- KSi2P3 (space group C2/c): r²SCAN0 atomic volume 22.4 Å³ per atom [measured: volume = 22.44 Å³/atom (296 K, diffraction)]